Calculated properties

Task: estimate the r2SCAN+rVV10 result for the (102) surface of Hg8GaGe2AsTe16 in P-4 (remark: perhaps lowered by a distortion).
Answer: surface energy 0.35 J/m2

Task: estimate the r2SCAN result for C4 Cs1 Sb3 Zr6 in R-3m.
Answer: volume 21.7 Å³/atom

Q: What does r2SCAN give for C2 Os1 W3 in P-6m2?
A: The shear modulus is 223 GPa and the Young's modulus is 559 GPa.

Task: estimate the r2SCAN+rVV10, against HSE06's band edges result for interstitial H in ZnBe3Te4 in I-42m.
Answer: defect's donor level, below the conduction-band bottom 1.91 eV, defect's acceptor level, above the valence-band top 0.81 eV, defect's deepest level, from the nearer band edge 0.81 eV and formation energy of interstitial H⁺ at the valence-band top 1.47 eV

Task: estimate the r2SCAN+rVV10 result for a neutral Se vacancy in Sr3Sn2Se5 in C2/m (Se-rich).
Answer: defect formation energy 3.44 eV

Q: What does a hybrid's calculation of manganese's light (HSE06 ΔSCF on r2SCAN+U's structure, scaled to measurement) give for LuZnGaO4 in P4122?
A: The energy of Mn²⁺'s emission is 2.45 eV.

Task: estimate the r2SCAN result for a (111)-oriented surface of Al1 Ga1 Ni1 Pt5 in P4/mmm.
Answer: work function 4.89 eV

Q: What does a learned potential give for CrTaO4 in I41md (pair: Cr Ta)?
A: The cost of the cheapest exchange of two atoms by a learned potential, in cells that it relaxed and DFT didn't is 0.16 eV and the height of the lowest other order in the smallest cells, or in any if it lies clearly below the crystal, by a learned potential, in cells that it relaxed and DFT didn't is -6 meV per atom.

Task: estimate the r2SCAN+D4 result for I1 O5 V1 in P21.
Answer: volume 13.4 Å³/atom

Q: What does r2SCAN give for La2 O4 Zn1 in P42/ncm?
A: The electronic permittivity by r2SCAN is 4.69.

Task: estimate the HSE06 result for Br2 O1 Pr2 in P-4m2 (remark: 4f levels left out).
Answer: theoretical band gap 0.74 eV

Task: estimate the r2SCAN result for C2 Mo2 Nb1 O2 in P-3m1.
Answer: energy of formation -0.95 eV/atom